Simulation summary

Compound; Space group; System; Method; Remark; Result; experimental value
Li2PoBr6; P-31m, no. 162; -; HSE06; -; calculated Eg (direct) 3.48 eV; -
Ir5Cd2ZnB2; P4/mbm, no. 127; -; PBE; -; total magnetic moment per atom 0.0 μ_B/atom; -
Ti4O5; I4/m; compare: mixture; PBEsol against the same mixture; -; formation energy with respect to competing phases (PBEsol) 28 meV atom⁻¹; -
KVBr3; Pnma, no. 62; -; r2SCAN+rVV10; -; calculated Eg (direct) 2.43 eV; -
Pd5In3; Pbam, no. 55; -; r2SCAN; -; total magnetic moment per atom 0.0 μ_B/atom; -
BiPoF; P3m1, no. 156; -; r2SCAN+rVV10; -; ΔHf -1.2 eV atom⁻¹; -
NaLuS2; C2/m; -; r2SCAN; -; "D_calc 5.14 g/cc; energy above the convex hull of competing phases 32 meV atom⁻¹; cohesive energy (E_coh) 4.90 eV atom⁻¹"; -
Lu2Co2Sn; P4/mbm, no. 127; -; r2SCAN; the magnetic order is undecided; total magnetic moment per atom 0.0 μ_B/atom; -
Sc2Pt2In; C2/c, no. 15; -; r2SCAN; -; calculated VBM–CBM gap 0.0 eV; -
BaReN3; Pbcm, no. 57; -; PBE; -; calculated VBM–CBM gap 1.7 eV; -
LaBiO2Te; Cmcm, no. 63; -; an optimally tuned hybrid (PBE-based, with a spin-orbit correction); -; calculated Eg^dir − Eg (optimally tuned hybrid) 0.18 eV; -
Rb2Pb2Se3; R3; -; HSE06; -; calculated Eg (direct) 2.34 eV; -
Ti2MnCu; P4/mmm, no. 123; -; r2SCAN; -; ΔHf -0.1 eV atom⁻¹; -
SrO; P63/mmc, no. 194; -; HSE06; -; V/N 17 Å³/atom; SrO (Fm-3m): volume 17.18 Å³/atom (diffraction)
Ba6Mn2PdTe3O18; P-3m1, no. 164; -; r2SCAN+U; -; ΔHf -2.3 eV atom⁻¹; -
Li4CrMn2P3; P21/m, no. 11; -; r2SCAN; -; total magnetic moment per atom 0.0 μ_B/atom; -
MgB2O4; Ama2, no. 40; -; r2SCAN; -; "ε_inf 2.88; wavenumber of the lowest optical phonon at the Γ point 130 cm⁻¹; highest zone-centre vibrational frequency including the LO shift 1264 cm⁻¹"; -
LiCoF4; P21/c, no. 14; -; r2SCAN+rVV10; -; calculated Eg (direct) 1.36 eV; -
FeSbSe; P21/c, no. 14; -; r2SCAN+rVV10; -; "D_calc 7.99 g/cc; energy above the convex hull of competing phases 81 meV atom⁻¹; cohesive energy (E_coh) 3.65 eV atom⁻¹"; density 7.65 g/cm³ (arsenopyrite type, 298 K, X-ray density)
SrLa2O3(O2); P63/mmc; -; r2SCAN; -; total magnetic moment per atom 0.0 μ_B/atom; -
MgBe2O3; Imm2, no. 44; -; HSE06; -; calculated VBM–CBM gap 6.9 eV; -
LiAlGeO4; Imma; -; r2SCAN; -; "D_calc 4.35 g/cc; energy above the convex hull of competing phases 8 meV atom⁻¹; cohesive energy (E_coh) 5.42 eV atom⁻¹"; -
Tl2HgSnSe4; I-42m, no. 121; -; HSEsol; -; calculated VBM–CBM gap 1.0 eV; band gap 1.26 eV
Cs3Cu8Se8; Cm; no spin; r2SCAN+rVV10; -; "D_calc 5.52 g/cc; cohesive energy (E_coh) 3.53 eV atom⁻¹; density of states at the Fermi level 0.639 per eV per atom"; -
LiCaPt2Cd; Pmmn, no. 59; -; r2SCAN; -; total magnetic moment per atom 0.0 μ_B/atom; -
CoTa2O6; Fddd; -; r2SCAN+U; -; V/N 13 Å³/atom; CoTa2O6 (P42/mnm): volume 11.43 Å³/atom (diffraction)
La2CuTcO6; P21/c, no. 14; -; r2SCAN+rVV10; -; ΔHf -2.6 eV atom⁻¹; -
CuOsF6; R-3, no. 148; -; r2SCAN; -; V/N 13 Å³/atom; -
Ba2IrH5; Cc, no. 9; -; DD-r2SCANH with spin-orbit coupling; -; calculated VBM–CBM gap 1.3 eV; -
Ti2InN MAX phase; -; -; PBE; -; ΔHf -1.1 eV atom⁻¹; -
YTi2Si2; I4/mmm, no. 139; -; r2SCAN; -; total magnetic moment per atom 0.0 μ_B/atom; -
Mn5O5(OH)3Br2; Pm, no. 6; -; PBE; -; total magnetic moment per atom 0.0 μ_B/atom; -